DFT results

compound  symmetry  method  result  experiment
cubic Mg$_{6}$COF$_{6}$  Fm$\bar{3}$m, cubic  HSE06  theoretical least direct gap 2.70 eV  -
monoclinic Hf$_{4}$Cs$_{8}$AsF$_{21}$  Pm, monoclinic  r²SCAN  theoretical least direct gap 2.19 eV  -
rhombohedral ScAuGeTe$_{3}$  R3m, rhombohedral  HSE06  theoretical least direct gap 1.17 eV  -
monoclinic KH$_{3}$Se$_{2}$  Cm, monoclinic  HSE06  theoretical least direct gap 4.04 eV  -
cubic NbAlPbSrO$_{6}$  F$\bar{4}$3m, cubic  HSE06  theoretical least direct gap 4.47 eV; theoretical band gap with spin-orbit coupling 4.17 eV  -
NO2Cl  P21  optB86b-vdW  theoretical least direct gap 3.10 eV  -
Cs2K2ZnP2  R-3m  HSE06  theoretical least direct gap 1.99 eV  -
triclinic Mo$_{2}$Tl$_{2}$O$_{7}$  P$\bar{1}$, triclinic  r²SCAN+rVV10  theoretical least direct gap 3.18 eV  -
InGa3Se4  R3m  HSE06  theoretical least direct gap 1.56 eV  -
Ra2HfO4  I4/mmm  HSE06  theoretical least direct gap 4.98 eV; density 9.38 g/cm³; energy above competing phases -15 meV/atom  -
orthorhombic InTl$_{3}$Cl$_{4}$  Pmm2, orthorhombic  HSE06  theoretical least direct gap 2.36 eV  -
RbHf2AsS3  Cm  HSE06  theoretical least direct gap 0.78 eV  -
BeICl  Pna21  HSE06  theoretical least direct gap 5.94 eV  -
orthorhombic Ni$_{2}$Sr$_{5}$Se$_{3}$  Cmmm, orthorhombic  r²SCAN  theoretical least direct gap 0.30 eV  -
cubic aluminum nitride  F$\bar{4}$3m, cubic  HSE06  theoretical least direct gap 5.57 eV; density 3.27 g/cm³; energy above competing phases 26 meV/atom  AlN (2H, P63mc): density 3.26 g/cm³; AlN (F-43m): smallest direct gap 5.93 eV (film, spectroscopic ellipsometry)
monoclinic Cs$_{3}$BN$_{2}$  C2/c, monoclinic  HSE06  theoretical least direct gap 2.73 eV  -
tetragonal TiSi$_{5}$N$_{8}$  I$\bar{4}$, tetragonal  HSE06  theoretical least direct gap 4.15 eV  -
Li4TiSiO6  Cm  HSE06  theoretical least direct gap 5.90 eV  -
Ba2Ga2H9F  R3  HSE06  theoretical least direct gap 4.51 eV  -
triclinic ScLi$_{3}$GeO$_{5}$  P1, triclinic  HSE06  theoretical least direct gap 5.83 eV  -
rhombohedral P$_{3}$NSe$_{3}$  R3, rhombohedral  HSE06  theoretical least direct gap 2.48 eV  -
NaSiBO4  I-4  HSE06  theoretical least direct gap 7.80 eV; density 2.77 g/cm³; energy above competing phases -11 meV/atom  -
tetragonal AgNaF$_{4}$  I4/mcm, tetragonal  HSE06  theoretical least direct gap 3.79 eV; density 4.14 g/cm³; energy above competing phases -105 meV/atom  density 4.23 g/cm³ (KBrF4 type, powder, X-ray density)
K2Na(BF4)3  C2  r²SCAN+rVV10  theoretical least direct gap 8.48 eV  -